When BaCu2SnSe4 (Ama2) is calculated with r2SCAN+rVV10, the B/G ratio is 1.93, the longitudinal sound velocity is 3.65 km s⁻¹, the shear wave velocity is 2.02 km s⁻¹, the average elastic wave velocity vm is 2.25 km s⁻¹, the Debye temperature θD is 226 K and the minimum phonon thermal conductivity is 0.49 W m-1 K-1. Measurements on it find a Debye temperature of 210 K (polycrystal, calorimetric, Cp/T against T^2). When ZnAg4Ca5 (P4/mmm) is calculated with r²SCAN (remark: metallic, and in good metals electrons carry most of the heat), the B/G ratio is 2.61, the longitudinal sound velocity is 3.58 km s⁻¹, the shear wave velocity is 1.80 km s⁻¹, the average elastic wave velocity vm is 2.02 km s⁻¹, the Debye temperature θD is 206 K and the minimum phonon thermal conductivity is 0.47 W m-1 K-1. We ran r²SCAN on Sr2As6O11 (P1) and found that its B/G ratio is 1.77, its longitudinal sound velocity is 3.72 km s⁻¹, its shear wave velocity is 2.11 km s⁻¹, its average elastic wave velocity vm is 2.35 km s⁻¹, its Debye temperature θD is 278 K and its minimum phonon thermal conductivity is 0.70 W m-1 K-1. We ran r²SCAN on Ba3SiO5 (I4/mcm) and found that its B/G ratio is 2.08, its longitudinal sound velocity is 4.87 km s⁻¹, its shear wave velocity is 2.64 km s⁻¹, its average elastic wave velocity vm is 2.94 km s⁻¹, its Debye temperature θD is 343 K and its minimum phonon thermal conductivity is 0.86 W m-1 K-1. When SrSO4 (Cmcm) is calculated with r²SCAN, the B/G ratio is 2.36, the longitudinal sound velocity is 5.08 km s⁻¹, the shear wave velocity is 2.64 km s⁻¹, the average elastic wave velocity vm is 2.96 km s⁻¹, the Debye temperature θD is 361 K and the minimum phonon thermal conductivity is 0.97 W m-1 K-1. Measurements on SrSO4 (celestite, Pnma) find a longitudinal speed of sound of 5280 m/s and a transverse speed of sound of 2.33 km/s. When LaSc5Ru4 (P4/mmm) is calculated with r²SCAN (remark: metallic, and in good metals electrons carry most of the heat), the B/G ratio is 2.23, the longitudinal sound velocity is 4.69 km s⁻¹, the shear wave velocity is 2.49 km s⁻¹, the average elastic wave velocity vm is 2.78 km s⁻¹, the Debye temperature θD is 309 K and the minimum phonon thermal conductivity is 0.75 W m-1 K-1. When Ir2Cu3Zn4 (C2/m) is calculated with r²SCAN (remark: metallic, and in good metals electrons carry most of the heat), the B/G ratio is 3.96, the longitudinal sound velocity is 4.42 km s⁻¹, the shear wave velocity is 1.92 km s⁻¹, the average elastic wave velocity vm is 2.17 km s⁻¹, the Debye temperature θD is 275 K and the minimum phonon thermal conductivity is 0.83 W m-1 K-1. We ran r²SCAN on Pt3HfSc2 (Immm) (remark: metallic, and in good metals electrons carry most of the heat) and found that its B/G ratio is 3.06, its longitudinal sound velocity is 4.17 km s⁻¹, its shear wave velocity is 1.99 km s⁻¹, its average elastic wave velocity vm is 2.24 km s⁻¹, its Debye temperature θD is 251 K and its minimum phonon thermal conductivity is 0.65 W m-1 K-1. We ran r²SCAN on CaCu2Zn4 (I4/mmm) (remark: metallic, and in good metals electrons carry most of the heat) and found that its B/G ratio is 2.04, its longitudinal sound velocity is 4.67 km s⁻¹, its shear wave velocity is 2.54 km s⁻¹, its average elastic wave velocity vm is 2.84 km s⁻¹, its Debye temperature θD is 341 K and its minimum phonon thermal conductivity is 0.88 W m-1 K-1. We ran r2SCAN+rVV10 on Bi3Eu5 (P63/mcm) (remark: metallic, and in good metals electrons carry most of the heat) and found that its B/G ratio is 1.45, its longitudinal sound velocity is 2.85 km s⁻¹, its shear wave velocity is 1.71 km s⁻¹, its average elastic wave velocity vm is 1.89 km s⁻¹, its Debye temperature θD is 173 K and its minimum phonon thermal conductivity is 0.33 W m-1 K-1. We ran r2SCAN+rVV10 on C26H10F2N4Se2 (P-1) and found that its B/G ratio is 1.81, its longitudinal sound velocity is 3.54 km s⁻¹, its shear wave velocity is 2.00 km s⁻¹, its average elastic wave velocity vm is 2.22 km s⁻¹, its Debye temperature θD is 297 K and its minimum phonon thermal conductivity is 0.84 W m-1 K-1. We ran r²SCAN on Ba2Si3O8 (P21/c) and found that its B/G ratio is 1.86, its longitudinal sound velocity is 5.25 km s⁻¹, its shear wave velocity is 2.94 km s⁻¹, its average elastic wave velocity vm is 3.27 km s⁻¹, its Debye temperature θD is 389 K and its minimum phonon thermal conductivity is 0.99 W m-1 K-1.